At the MACE-MPA-0 (machine-learned potential) level, Zr3TaC2 (space group Pm) shows a cell volume per atom of 16.1 Å^3/atom.

According to EAM (force field), W3Mo2 (space group Fmmm) has a cell volume per atom of 15.8 Å^3/atom.

At the r2SCAN level, FeGaAl (space group Pmmm) (remark: doubtful) shows a cell volume per atom of 15.5 Å^3/atom.

At the r2SCAN-L level, InB3N4 (space group Cm) shows a cell volume per atom of 10.3 Å^3/atom.

According to SCAN+rVV10, SiGe4C3 (space group I-42m) (+3% biaxial strain in the (100) plane) has a cell volume per atom of 14.5 Å^3/atom.

Measurements on C22H14N2 (P21/c) at ambient pressure find a volume of 9.59 Å³/atom (293 K, diffraction). According to HSE06+D3(BJ), C22H14N2 (space group P21/c) (at 2 GPa) has a cell volume per atom of 8.2 Å^3/atom.

At the PBEsol level, Cs6H2ClF3 (space group Cm) shows a cell volume per atom of 30.0 Å^3/atom.

According to SG4, Ti3C2 (space group R-3m) (at 5 GPa) has a cell volume per atom of 11.4 Å^3/atom.